Relaxed structures from a DFT study of W on C's site in Si2CN4 (Aea2)

They can include metastable forms and reference structures, such as a clean host or a free molecule. Learned potentials proposed many of the starting structures, and made any amorphous part.

A periodic cell (C11N48Si24W), relaxed in HSE06:
84
Lattice="10.9346 0 0 5.4673 -6.963 -7.2743 5.4673 6.963 -7.2743" pbc="T T T"
C 16.431 -0.02 -14.282
N 13.113 0.946 -12.613
C 13.547 -0.134 -12.134
N 18.989 1.171 -11.853
N 13.903 -1.203 -11.804
C 19.114 -0.023 -11.832
N 19.22 -1.222 -11.749
Si 13.168 -4.182 -9.676
Si 10.427 -2.858 -9.694
Si 15.838 -2.722 -9.732
Si 11.427 2.807 -9.677
Si 16.947 2.89 -9.672
Si 14.17 4.083 -9.72
Si 8.716 4.32 -9.684
Si 7.631 -4.205 -9.615
N 15.996 -1.047 -9.611
C 10.93 -0.028 -9.45
C 16.33 0.1 -9.509
N 10.772 -1.217 -9.437
N 11.101 1.161 -9.421
N 16.636 1.25 -9.377
N 17.128 -3.502 -8.964
N 11.653 -3.812 -8.935
N 8.933 -3.277 -8.944
N 14.359 -3.167 -8.941
N 12.952 3.168 -8.928
N 7.499 3.312 -8.926
N 10.234 3.81 -8.934
N 15.687 3.823 -8.937
Si 11.49 -4.166 -7.259
Si 5.897 -3.896 -7.327
Si 8.754 -2.799 -7.303
Si 14.14 -2.74 -7.273
Si 7.663 2.838 -7.289
Si 10.415 4.136 -7.254
W 6.664 -6.701 -7.174
N 16.282 -5.484 -7.165
Si 13.17 2.864 -7.246
Si 15.932 4.198 -7.249
N 8.487 -1.144 -7.148
N 13.607 -1.14 -7.124
C 8.29 0.037 -7.143
C 13.611 0.058 -7.059
N 8.114 1.221 -7.101
N 11.164 -5.803 -6.999
N 13.604 1.254 -6.957
N 5.72 5.729 -6.97
N 10.746 5.765 -6.946
N 12.989 -3.772 -6.5
N 7.444 -3.621 -6.542
N 10.231 -3.239 -6.519
N 15.675 -2.919 -6.51
N 6.139 3.092 -6.519
N 11.639 3.17 -6.493
N 8.882 3.796 -6.509
N 14.373 3.88 -6.509
Si 7.575 -4.184 -4.945
Si 13.165 -4.144 -4.821
Si 10.368 -2.905 -4.843
Si 4.923 -2.769 -4.808
Si 11.494 2.736 -4.827
Si 5.993 2.782 -4.84
Si 8.762 4.046 -4.834
Si 14.193 4.13 -4.802
N 10.556 -1.24 -4.568
C 10.835 -0.072 -4.611
N 11.086 1.104 -4.616
C 5.513 -0.016 -4.489
N 5.617 1.177 -4.495
N 5.441 -1.211 -4.429
N 6.117 -3.855 -4.108
N 11.637 -3.78 -4.087
N 8.881 -3.451 -4.09
N 3.418 -3.146 -4.071
N 13.023 3.044 -4.063
N 7.515 3.158 -4.084
N 10.266 3.732 -4.097
N 4.798 3.783 -4.097
N 8.292 -1.238 -2.376
N 3 -0.969 -2.367
C 8.193 -0.044 -2.29
N 8.083 1.148 -2.184
C 2.348 -0.189 -1.596
N 2.113 1.15 -1.587

A periodic cell (C11N48Si24W, charge -1, net moment 1 μB), relaxed in DD-RSH-CAM with forces of up to 0.22 eV/Å left:
84
Lattice="10.9346 0 0 5.4673 -6.963 -7.2743 5.4673 6.963 -7.2743" pbc="T T T"
C 16.451 -0.009 -14.37
W 11.486 0.078 -13.258
C 13.324 -0.201 -12.36
N 13.004 1.071 -12.077
N 19.304 -1.225 -11.891
N 14.16 -1.021 -11.865
C 19.118 -0.047 -11.908
N 18.935 1.133 -11.875
Si 7.711 -4.11 -9.691
Si 13.206 -4.129 -9.721
Si 10.466 -2.824 -9.722
Si 15.906 -2.767 -9.714
Si 11.459 2.848 -9.708
Si 16.945 2.842 -9.679
Si 14.209 4.121 -9.695
Si 8.733 4.167 -9.696
N 10.827 -1.169 -9.589
C 10.959 0.018 -9.552
C 16.396 0.04 -9.485
N 11.083 1.203 -9.497
N 16.609 1.212 -9.456
N 16.196 -1.129 -9.45
N 17.185 -3.611 -8.954
N 11.699 -3.751 -8.943
N 8.974 -3.19 -8.941
N 14.425 -3.205 -8.934
N 7.514 3.229 -8.93
N 12.96 3.201 -8.932
N 10.235 3.781 -8.938
N 15.709 3.768 -8.912
Si 11.516 -4.158 -7.281
Si 6.06 -3.992 -7.292
Si 8.813 -2.787 -7.273
Si 14.224 -2.828 -7.272
Si 7.715 2.823 -7.269
Si 13.108 2.775 -7.275
Si 10.416 4.15 -7.269
Si 15.879 4.046 -7.207
N 11.122 -5.787 -7.081
N 5.678 -5.588 -7.126
N 13.746 -1.226 -7.053
N 8.554 -1.134 -7.103
C 8.368 0.041 -7.121
C 13.581 -0.049 -7.106
N 13.394 1.125 -7.116
N 8.206 1.218 -7.104
N 10.855 5.771 -7.082
N 5.292 5.575 -6.664
N 13.025 -3.821 -6.514
N 7.552 -3.631 -6.498
N 10.301 -3.208 -6.512
N 15.745 -3.066 -6.518
N 6.182 3.023 -6.53
N 11.617 3.17 -6.509
N 14.358 3.637 -6.499
N 8.904 3.821 -6.522
Si 7.631 -4.192 -4.862
Si 14.223 4.097 -4.859
Si 8.786 4.275 -4.852
Si 13.16 -4.178 -4.837
Si 10.411 -2.856 -4.834
Si 4.929 -2.765 -4.839
Si 6.074 2.804 -4.836
Si 11.475 2.798 -4.833
N 10.69 -1.198 -4.6
N 5.167 -1.117 -4.564
C 5.503 0.024 -4.55
C 10.917 -0.026 -4.624
N 11.139 1.146 -4.611
N 5.836 1.166 -4.482
N 11.663 -3.761 -4.079
N 6.17 -3.674 -4.078
N 8.925 -3.317 -4.073
N 3.441 -3.216 -4.084
N 12.997 3.164 -4.094
N 7.549 3.293 -4.092
N 4.798 3.715 -4.1
N 10.273 3.769 -4.09
N 8.375 -1.189 -2.283
C 8.236 -0.003 -2.286
N 8.079 1.18 -2.27
N 2.919 -1.152 -2.231
C 2.739 0.028 -2.22
N 2.567 1.206 -2.175

A periodic cell (C11N48Si24W, charge +2), relaxed in r2SCAN with forces of up to 0.42 eV/Å left:
84
Lattice="10.9346 0 0 5.4673 -6.963 -7.2743 5.4673 6.963 -7.2743" pbc="T T T"
C 16.38 0.026 -14.304
N 19.753 -0.932 -12.562
C 19.284 0.157 -12.101
N 13.825 -1.15 -11.847
C 13.717 0.05 -11.806
N 18.899 1.23 -11.801
N 13.616 1.252 -11.693
Si 7.678 -4.105 -9.726
Si 13.089 -4.072 -9.701
Si 15.868 -2.871 -9.686
Si 10.376 -2.764 -9.683
Si 16.982 2.725 -9.732
Si 11.442 2.875 -9.686
Si 8.701 4.18 -9.675
N 16.755 1.077 -9.555
Si 14.263 4.137 -9.641
N 10.666 -1.119 -9.464
C 16.475 -0.09 -9.481
N 16.221 -1.261 -9.359
C 10.918 0.062 -9.437
N 11.154 1.242 -9.367
N 17.08 -3.864 -8.953
N 11.604 -3.725 -8.928
N 14.364 -3.261 -8.92
N 8.876 -3.169 -8.93
N 7.52 3.149 -8.935
N 12.943 3.33 -8.934
N 15.708 3.559 -8.946
N 10.225 3.836 -8.942
Si 5.922 -4.224 -7.274
Si 11.428 -4.108 -7.252
Si 14.196 -2.806 -7.266
Si 7.748 2.702 -7.273
Si 13.107 2.824 -7.296
Si 15.979 3.808 -7.286
Si 10.374 4.177 -7.266
Si 8.659 -2.882 -7.248
N 16.029 -5.802 -7.136
C 13.651 0.008 -7.11
N 8.288 1.116 -7.086
N 13.5 1.205 -7.124
N 5.677 5.443 -7.133
W 15.253 6.531 -7.117
N 11.136 -5.752 -7.033
N 13.8 -1.185 -7.049
C 8.234 -0.089 -7.032
N 10.742 5.798 -6.967
N 8.19 -1.291 -6.92
N 14.407 3.73 -6.563
N 7.474 -3.945 -6.517
N 12.966 -3.771 -6.514
N 10.196 -3.171 -6.491
N 15.709 -3.164 -6.517
N 6.188 2.85 -6.494
N 11.627 3.233 -6.529
N 8.867 3.78 -6.516
Si 11.484 2.907 -4.854
Si 8.719 4.185 -4.852
Si 14.277 4.188 -4.918
Si 7.66 -4.137 -4.801
Si 13.091 -4.021 -4.836
Si 4.933 -2.801 -4.845
Si 10.372 -2.726 -4.836
Si 6.007 2.75 -4.783
N 5.306 -1.183 -4.56
N 10.785 -1.109 -4.594
C 11.032 0.075 -4.611
N 11.286 1.254 -4.56
C 5.454 0.005 -4.467
N 5.608 1.193 -4.29
N 6.126 -3.791 -4.094
N 11.586 -3.734 -4.097
N 3.411 -3.152 -4.087
N 8.831 -3.016 -4.069
N 7.51 3.21 -4.087
N 12.973 3.442 -4.098
N 4.804 3.837 -4.111
N 10.224 3.794 -4.095
N 2.631 1.231 -2.376
C 2.73 0.032 -2.293
N 7.927 1.15 -2.29
N 2.833 -1.164 -2.174
C 8.338 0.071 -2.054
N 8.85 -1.033 -1.654

A periodic cell (C11N48Si24W, charge +1, net moment 1 μB), relaxed in DD-RSH-CAM:
84
Lattice="10.9346 0 0 5.4673 -6.963 -7.2743 5.4673 6.963 -7.2743" pbc="T T T"
C 16.379 0.023 -14.354
N 19.33 -1.193 -11.994
C 19.129 -0.02 -11.951
N 13.838 -1.139 -11.892
C 13.686 0.042 -11.887
N 18.92 1.154 -11.881
N 13.548 1.227 -11.829
Si 7.677 -4.102 -9.697
Si 13.1 -4.041 -9.688
Si 10.392 -2.77 -9.697
Si 15.865 -2.775 -9.701
Si 16.967 2.812 -9.68
Si 11.462 2.858 -9.683
Si 8.725 4.164 -9.686
Si 14.248 4.166 -9.647
N 10.709 -1.121 -9.517
N 16.087 -1.122 -9.481
C 10.94 0.048 -9.498
C 16.349 0.036 -9.468
N 11.174 1.217 -9.436
N 16.598 1.201 -9.409
N 11.629 -3.689 -8.91
N 17.138 -3.637 -8.946
N 8.912 -3.188 -8.923
N 14.386 -3.245 -8.914
N 7.516 3.207 -8.912
N 12.961 3.318 -8.911
N 10.232 3.802 -8.929
N 15.75 3.785 -8.893
N 16.467 -5.77 -7.482
Si 5.982 -4.12 -7.309
Si 11.447 -4.122 -7.25
Si 8.715 -2.835 -7.252
Si 7.722 2.759 -7.26
Si 13.088 2.786 -7.265
Si 10.387 4.172 -7.257
Si 14.192 -2.837 -7.246
N 13.363 1.129 -7.168
Si 15.89 3.906 -7.163
N 11.093 -5.763 -7.103
N 13.849 -1.2 -7.053
C 8.272 -0.028 -7.072
C 13.61 -0.035 -7.126
N 8.216 1.161 -7.105
N 8.343 -1.214 -6.992
N 10.745 5.806 -7.029
N 5.354 5.522 -6.738
N 7.488 -3.8 -6.504
N 12.959 -3.778 -6.496
N 10.22 -3.191 -6.477
N 15.692 -3.224 -6.493
N 6.19 2.96 -6.485
N 11.608 3.213 -6.503
N 14.364 3.607 -6.476
N 8.881 3.787 -6.505
Si 13.131 -4.167 -4.828
Si 7.672 -4.124 -4.821
Si 4.926 -2.834 -4.833
Si 10.411 -2.79 -4.821
Si 6.005 2.754 -4.787
Si 11.448 2.852 -4.832
Si 14.204 4.121 -4.845
Si 8.718 4.191 -4.848
N 5.269 -1.197 -4.608
N 10.789 -1.159 -4.564
C 5.476 -0.028 -4.551
C 10.946 0.026 -4.624
N 11.096 1.206 -4.595
N 5.696 1.139 -4.432
N 6.167 -3.753 -4.074
N 11.627 -3.757 -4.067
N 3.425 -3.216 -4.072
N 7.501 3.232 -4.073
N 12.955 3.222 -4.084
N 4.768 3.738 -4.077
N 10.219 3.8 -4.087
N 8.883 -3.11 -4.048
N 7.866 1.176 -2.261
N 2.878 -1.157 -2.216
C 2.725 0.029 -2.245
C 8.269 0.092 -2.174
N 2.529 1.204 -2.229
N 8.86 -0.999 -1.973
W 10.575 -0.378 -0.809

A periodic cell (C11N48Si24W, charge +1, atomic moments summing to 0.8 μB), relaxed in r2SCAN with forces of up to 0.18 eV/Å left:
84
Lattice="10.9346 0 0 5.4673 -6.963 -7.2743 5.4673 6.963 -7.2743" pbc="T T T"
C 16.349 0.043 -14.324
N 19.31 -1.209 -12.008
N 13.771 -1.16 -11.854
C 19.133 -0.02 -11.936
C 13.689 0.041 -11.842
N 13.621 1.246 -11.756
N 18.948 1.168 -11.82
Si 7.689 -4.082 -9.716
Si 13.088 -4.061 -9.701
Si 10.395 -2.753 -9.716
Si 15.859 -2.775 -9.712
Si 16.971 2.816 -9.69
Si 11.466 2.878 -9.691
Si 8.727 4.176 -9.704
Si 14.252 4.182 -9.662
N 10.728 -1.111 -9.528
C 10.938 0.074 -9.474
N 16.047 -1.123 -9.446
C 16.308 0.05 -9.429
N 11.147 1.258 -9.36
N 16.538 1.232 -9.345
N 17.143 -3.633 -8.969
N 10.251 3.861 -8.954
N 11.62 -3.679 -8.926
N 14.381 -3.263 -8.934
N 8.903 -3.136 -8.943
N 7.539 3.178 -8.939
N 12.978 3.312 -8.931
N 15.78 3.84 -8.914
N 16.47 -5.797 -7.555
Si 5.995 -4.155 -7.338
Si 11.433 -4.102 -7.264
Si 14.199 -2.872 -7.259
Si 8.703 -2.827 -7.259
Si 7.737 2.751 -7.277
Si 13.09 2.777 -7.285
Si 10.389 4.189 -7.266
N 13.373 1.121 -7.178
Si 15.908 3.9 -7.168
N 10.995 -5.721 -7.092
C 13.618 -0.058 -7.12
N 8.305 1.174 -7.092
N 13.856 -1.237 -7.02
C 8.267 -0.031 -7.048
N 10.775 5.806 -6.964
N 8.241 -1.233 -6.94
N 5.416 5.503 -6.704
N 7.51 -3.858 -6.527
N 12.963 -3.818 -6.516
N 15.706 -3.259 -6.515
N 10.234 -3.124 -6.498
N 6.187 2.901 -6.511
N 11.6 3.194 -6.53
N 14.369 3.606 -6.501
N 8.867 3.82 -6.528
Si 4.931 -2.857 -4.856
Si 14.213 4.115 -4.869
Si 8.712 4.191 -4.859
Si 13.129 -4.169 -4.836
Si 7.683 -4.133 -4.827
Si 10.414 -2.775 -4.826
Si 6.005 2.739 -4.801
Si 11.449 2.865 -4.849
N 5.321 -1.23 -4.631
C 10.952 0.035 -4.579
N 11.053 1.235 -4.563
N 10.847 -1.169 -4.484
C 5.475 -0.04 -4.547
N 5.641 1.146 -4.387
N 6.159 -3.795 -4.096
N 11.61 -3.786 -4.089
N 3.415 -3.188 -4.098
N 8.87 -3.072 -4.072
N 7.517 3.191 -4.098
N 12.969 3.205 -4.111
N 4.784 3.757 -4.101
N 10.234 3.841 -4.112
N 2.825 -1.162 -2.199
C 2.734 0.046 -2.235
N 2.599 1.243 -2.209
N 7.792 1.167 -2.229
C 8.241 0.081 -2.146
N 8.847 -1.011 -1.96
W 10.622 -0.453 -0.853

A periodic cell (C11N48Si24W, charge -1, atomic moments summing to 0.8 μB), relaxed in r2SCAN with forces of up to 0.16 eV/Å left:
84
Lattice="10.9346 0 0 5.4673 -6.963 -7.2743 5.4673 6.963 -7.2743" pbc="T T T"
C 16.349 0.015 -14.348
W 10.44 -0.108 -13.178
C 19.491 0.178 -12.347
N 19.824 -1.087 -12.009
C 13.696 0.07 -11.868
N 18.613 0.984 -11.867
N 13.862 -1.127 -11.814
N 13.542 1.266 -11.849
Si 13.13 -4.169 -9.718
Si 7.663 -4.126 -9.706
Si 10.408 -2.859 -9.722
Si 15.861 -2.862 -9.686
Si 11.398 2.822 -9.741
Si 16.89 2.759 -9.722
Si 8.664 4.116 -9.746
Si 14.146 4.108 -9.706
C 10.908 -0.028 -9.563
N 10.98 1.177 -9.615
N 10.84 -1.231 -9.479
N 16.268 -1.253 -9.41
C 16.431 -0.059 -9.448
N 16.592 1.131 -9.399
N 11.617 -3.817 -8.959
N 8.89 -3.163 -8.954
N 14.34 -3.211 -8.954
N 12.904 3.145 -8.967
N 7.451 3.189 -8.958
N 15.62 3.636 -8.977
N 10.177 3.77 -8.965
N 17.074 -3.841 -8.934
Si 11.442 -4.15 -7.281
Si 14.145 -2.842 -7.283
Si 8.764 -2.749 -7.291
Si 13.057 2.781 -7.287
Si 7.644 2.865 -7.284
Si 15.796 4.043 -7.314
Si 10.357 4.165 -7.297
Si 5.995 -4.067 -7.218
N 16.139 5.667 -7.207
N 13.608 -1.255 -7.061
N 8.443 -1.106 -7.089
C 13.496 -0.057 -7.086
C 8.29 0.086 -7.074
N 13.357 1.138 -7.057
N 10.821 5.773 -7.063
N 10.931 -5.745 -7.039
N 8.161 1.282 -6.999
N 5.678 -5.572 -6.579
N 15.693 -3.019 -6.561
N 12.973 -3.875 -6.547
N 7.525 -3.646 -6.527
N 10.27 -3.119 -6.533
N 6.113 3.104 -6.543
N 11.549 3.171 -6.536
N 14.298 3.671 -6.517
N 8.83 3.889 -6.537
Si 13.066 -4.308 -4.87
Si 7.645 -4.08 -4.875
Si 4.848 -2.814 -4.858
Si 6.01 2.764 -4.867
Si 14.233 4.184 -4.865
Si 10.395 -2.792 -4.841
Si 11.453 2.858 -4.847
Si 8.709 4.199 -4.845
N 10.768 -1.164 -4.554
C 5.426 -0.034 -4.567
C 10.967 0.025 -4.581
N 5.807 1.108 -4.603
N 5.049 -1.176 -4.469
N 11.174 1.214 -4.549
N 11.576 -3.805 -4.112
N 6.134 -3.706 -4.117
N 3.373 -3.325 -4.119
N 8.858 -3.12 -4.119
N 7.501 3.211 -4.111
N 12.938 3.316 -4.086
N 4.763 3.652 -4.091
N 10.213 3.786 -4.099
N 2.822 -1.203 -2.28
C 2.721 0 -2.298
N 2.644 1.206 -2.289
C 8.18 -0.035 -2.199
N 8.042 1.164 -2.222
N 8.305 -1.232 -2.128

A periodic cell (C11N48Si24W, charge -3, atomic moments summing to 0.7 μB), relaxed in r2SCAN with forces of up to 0.20 eV/Å left:
84
Lattice="10.9346 0 0 5.4673 -6.963 -7.2743 5.4673 6.963 -7.2743" pbc="T T T"
C 16.386 0.032 -14.323
W 20.622 0.046 -14.305
C 19.429 -0.012 -12.506
N 19.227 -1.196 -11.921
C 13.648 -0.002 -11.894
N 19.016 1.098 -11.903
N 13.492 1.196 -11.882
N 13.813 -1.197 -11.838
Si 7.685 -4.11 -9.702
Si 10.438 -2.812 -9.726
Si 15.863 -2.812 -9.712
Si 11.465 2.848 -9.721
Si 16.972 2.79 -9.725
Si 8.729 4.154 -9.72
Si 14.207 4.221 -9.66
Si 13.178 -4.299 -9.65
N 16.121 -1.17 -9.469
C 10.906 0.025 -9.509
C 16.431 -0.009 -9.482
N 11.04 1.223 -9.493
N 10.783 -1.173 -9.446
N 16.709 1.156 -9.406
N 11.649 -3.758 -8.958
N 14.381 -3.206 -8.956
N 12.978 3.15 -8.976
N 15.717 3.662 -8.971
N 10.247 3.814 -8.952
N 17.14 -3.669 -8.948
N 8.935 -3.188 -8.949
N 7.532 3.197 -8.946
Si 11.51 -4.127 -7.293
Si 5.962 -3.999 -7.261
Si 8.772 -2.827 -7.278
Si 14.199 -2.803 -7.296
Si 7.703 2.807 -7.282
Si 13.116 2.809 -7.302
Si 15.897 4.019 -7.287
Si 10.398 4.175 -7.274
N 13.621 -1.226 -7.122
C 8.301 0.006 -7.087
C 13.498 -0.031 -7.111
N 8.233 1.208 -7.08
N 11.044 -5.735 -7.023
N 5.266 -5.462 -6.999
N 8.384 -1.196 -7.036
N 13.328 1.155 -7.043
N 5.363 5.601 -7.004
N 10.732 5.804 -7.011
N 7.528 -3.752 -6.526
N 13.022 -3.802 -6.541
N 10.285 -3.163 -6.521
N 15.757 -2.874 -6.535
N 6.182 3.014 -6.528
N 11.618 3.214 -6.529
N 14.387 3.62 -6.527
N 8.885 3.809 -6.518
Si 13.203 -4.289 -4.873
Si 11.493 2.832 -4.853
Si 14.205 4.2 -4.889
Si 7.682 -4.116 -4.848
Si 4.921 -2.756 -4.827
Si 10.439 -2.843 -4.83
Si 6.024 2.798 -4.829
Si 8.723 4.128 -4.829
N 10.831 -1.204 -4.58
C 10.956 -0.005 -4.62
N 11.093 1.195 -4.623
C 5.438 0.008 -4.458
N 5.585 1.197 -4.524
N 5.251 -1.176 -4.333
N 6.157 -3.751 -4.123
N 11.663 -3.826 -4.123
N 3.419 -3.191 -4.109
N 8.912 -3.171 -4.093
N 7.546 3.124 -4.081
N 13.011 3.151 -4.11
N 4.807 3.79 -4.118
N 10.261 3.788 -4.112
N 2.874 -1.176 -2.199
C 2.7 0.017 -2.183
N 8.346 -1.189 -2.091
N 7.947 1.092 -2.058
N 2.531 1.21 -2.121
C 8.495 0.006 -1.532

A periodic cell (C11N48Si24W, charge -3, atomic moments summing to 0.7 μB), relaxed in r2SCAN with forces of up to 0.20 eV/Å left:
84
Lattice="10.9346 0 0 5.4673 -6.963 -7.2743 5.4673 6.963 -7.2743" pbc="T T T"
C 16.381 0.002 -14.319
N 13.773 -1.224 -11.918
C 13.639 -0.025 -11.934
C 19.166 0.009 -11.906
N 13.516 1.172 -11.871
N 18.855 1.17 -11.893
N 19.444 -1.156 -11.831
Si 13.131 -4.176 -9.699
Si 7.696 -4.019 -9.712
Si 10.437 -2.808 -9.706
Si 15.85 -2.809 -9.727
Si 11.505 2.827 -9.703
Si 16.933 2.803 -9.721
Si 8.696 4 -9.685
Si 14.244 4.127 -9.717
N 10.967 -1.209 -9.505
N 16.063 -1.156 -9.468
C 11.034 -0.006 -9.512
C 16.233 0.031 -9.536
N 11.118 1.195 -9.461
N 16.356 1.226 -9.547
N 17.121 -3.62 -8.952
N 14.351 -3.215 -8.954
N 8.915 -3.014 -8.952
N 7.556 2.875 -8.959
N 10.262 3.753 -8.951
N 15.756 3.802 -8.967
N 11.618 -3.81 -8.942
N 13.018 3.163 -8.946
Si 6.004 -4.2 -7.314
Si 11.456 -4.128 -7.253
Si 8.758 -2.798 -7.254
Si 14.227 -2.832 -7.278
Si 7.655 2.757 -7.252
Si 13.172 2.843 -7.255
Si 10.415 4.116 -7.273
Si 15.936 4.289 -7.298
N 5.558 -5.767 -7.071
N 5.348 5.865 -7.053
N 11.079 -5.765 -6.988
N 13.825 -1.196 -7.048
C 13.688 0.004 -7.045
N 13.563 1.204 -7.005
N 10.758 5.768 -7.032
N 8.319 -1.197 -6.949
C 8.171 -0.008 -6.883
N 7.984 1.176 -6.758
N 7.54 -3.79 -6.542
N 12.994 -3.788 -6.537
N 15.745 -3.15 -6.535
N 10.28 -3.123 -6.505
N 6.153 3.192 -6.534
N 11.646 3.171 -6.518
N 8.891 3.751 -6.547
N 14.397 3.825 -6.548
Si 7.704 -4.151 -4.877
Si 13.13 -4.15 -4.862
Si 4.951 -2.853 -4.853
Si 5.996 2.809 -4.871
Si 8.731 4.114 -4.871
Si 14.239 4.173 -4.875
Si 10.444 -2.664 -4.8
Si 11.473 2.741 -4.81
C 5.435 -0.017 -4.608
N 5.608 1.176 -4.624
N 5.266 -1.21 -4.546
N 10.681 -1.092 -4.482
N 11.08 1.189 -4.515
N 6.201 -3.775 -4.1
N 11.648 -3.757 -4.106
N 3.472 -3.293 -4.098
N 8.916 -3.206 -4.109
N 7.513 3.149 -4.102
N 12.984 3.301 -4.121
N 4.799 3.766 -4.096
N 10.245 3.813 -4.127
C 11.229 -0.006 -3.956
N 8.31 -1.229 -2.173
C 8.184 -0.033 -2.198
W 12.421 -0.045 -2.181
N 7.998 1.159 -2.161
N 2.63 1.362 -2.154
N 2.533 -1.5 -2.149
C 0.293 0.012 -0.383
